Computed values

MgScCu4 intermetallic in F-43m by r²SCAN -> volume 14.3 Å³ per atom
Ga2O3 (gallium oxide) in R-3 by GFN1-xTB (tight binding) -> volume 10.8 Å³ per atom [measured: Ga2O3 (C2/m): volume = 10.44 Å³/atom (273 K, diffraction)]
rock-salt MgSe, -4.5% [111] uniaxial strain by PET-OMAD-S (machine-learned potential) -> volume 19.8 Å³ per atom
Cd2Mg5O7 in R3m by MACE-MPA-0+D3(BJ) (machine-learned potential) -> volume 13.1 Å³ per atom
Y4SbS3 in Cmmm by HISS -> volume 23.0 Å³ per atom
ordered In0.25Ga0.75P0.75Sb0.25 in P3m1, (11-20) in-plane biaxial strain of +0.8% by LDA -> volume 23.2 Å³ per atom
TiNiAl in P63/mmc by r²SCAN+rVV10 -> volume 13.6 Å³ per atom
CuNb2S5O in P1 by HSE -> volume 21.6 Å³ per atom
ordered Cd0.6Hg0.4Se0.6Te0.4 in Cm by HISS+SOC -> volume 30.8 Å³ per atom
ordered LaAl0.5In0.5O3 in R-3 by SevenNet-0+D3(BJ) (machine-learned potential) -> volume 12.5 Å³ per atom
ordered LaHg0.75Zn0.25 in P4/mmm, under 8 GPa by AM05 -> volume 24.6 Å³ per atom
InAu2Sb in Pm by HSEsol+SOC (remark: doubtful: it relaxed to a cell whose proportions differ from the given one's by over 8%) -> volume 21.0 Å³ per atom
WAl2 intermetallic in Cmcm, under 1.5 GPa by HSE -> volume 14.8 Å³ per atom
L12 TiAl3 by GGA-PBEsol -> volume 15.4 Å³ per atom
half-Heusler TiPtGe in F-43m by PET-OMat-S (machine-learned potential) -> volume 17.9 Å³ per atom
Sc2Mg intermetallic in Cmcm by r²SCAN -> volume 23.9 Å³ per atom
Heusler TiNi2Al by MACE-MPA-0 (machine-learned potential) -> volume 12.7 Å³ per atom
ordered Cd0.25Zn0.75O in P-43m by r²SCAN -> volume 12.8 Å³ per atom
K2ScTlI6 (potassium scandium thallium iodide) in R3 by PET-OMAD-S (machine-learned potential) -> volume 43.0 Å³ per atom
Ca3Ga2O6 (calcium gallium oxide) in I4/mmm by r²SCAN -> volume 12.2 Å³ per atom
Ta2Al intermetallic in I4/mmm by HSEsol -> volume 17.1 Å³ per atom
InGa3Al2N6 (indium gallium aluminum nitride) in P3m1 by BLYP -> volume 12.5 Å³ per atom
Zr2PdAu intermetallic in Fm-3m by r²SCAN -> volume 19.3 Å³ per atom
InAl2PAs2 in Imm2, under 4 GPa by MS1 -> volume 22.8 Å³ per atom